Calculated properties

r²SCAN gives ScTaC2 (scandium tantalum carbide) [P4/mmm, tetragonal] a volume of 11.5 Å³ per atom.

When YPt2 (Fd-3m) is measured, the volume is 18.34 Å³/atom (diffraction). DFT-LDA gives YPt2 [Fd-3m] (compare: structure) a volume in LDA of 17.86 Å³ per atom and a formation energy in LDA of -1.134 eV per atom.

r²SCAN predicts that Cu2HgS3 [Imm2] has an energy of formation of -0.23 eV per atom.

r²SCAN, harmonic gives the Sc-Pt-Zn compound ScPtZn [Cmcm, orthorhombic] a lowest optical phonon at Γ (negative if imaginary) by r2SCAN of 93 cm⁻¹, a highest phonon at Γ without the LO shift by r2SCAN of 244 cm⁻¹, a lowest phonon among the waves that double the cell (negative if imaginary) by r2SCAN of 59 cm⁻¹, a most imaginary phonon (negative, or 0 if there is none) by r2SCAN of 0 cm⁻¹, a top of the phonon spectrum by r2SCAN of 249 cm⁻¹ and a mean phonon frequency by r2SCAN of 150 cm⁻¹.

GGA-PBE predicts that L21 AlZrCu2 has a net moment of 0.00 μB per atom.

r²SCAN gives TcIrSi2 (technetium iridium silicide) [Fm-3m, cubic] a volume of 12.8 Å³ per atom.

r²SCAN+rVV10 gives YGa [Cmcm] a width of the hyperbolic range of photon energy of 0.00 eV, a chroma C* of 7, a lightness L* of 72, a redness a* of 0.00, a yellowness b* of 7 and a least plasma energy over polarisations of 2.63 eV.

r²SCAN gives LaPaO4 (lanthanum protactinium oxide) [I41/amd, tetragonal] a density of 8.56 g/cm³, an energy above competing phases of 36 meV/atom and a cohesive energy of 7.56 eV/atom.

When BaAu5 (P6/mmm) is measured, the volume is 21.23 Å³/atom (diffraction). GGA-PBEsol predicts that the Ba-Au compound BaAu5 [P6/mmm, hexagonal] has a volume of 21.4 Å³ per atom.

r²SCAN gives NaLi3Zr2N4 (sodium lithium zirconium nitride) [P-3m1, trigonal] an energy of formation of -1.16 eV per atom.

Boltzmann equation in r²SCAN gives Tl6UO12 (thallium uranium oxide) [R-3, rhombohedral] (temperature: 300) a mean lattice thermal conductivity at 300 K by the Boltzmann equation in r2SCAN of 2.42 W/(m K), a lattice thermal conductivity in its worst direction at 300 K by the Boltzmann equation in r2SCAN of 2.22 W/(m K) and a ratio of the best direction's lattice thermal conductivity to the worst's at 300 K by the Boltzmann equation in r2SCAN of 1.27.

r²SCAN+rVV10, for the best-conducting or the mean polarisation predicts that tr3-calcium disilicide has a photon energy at which transitions between bands give an ε2 of 1 for the best-conducting or the mean polarisation of 0.76 eV and an energy of the lowest plasmon for the best-conducting or the mean polarisation of 0.66 eV.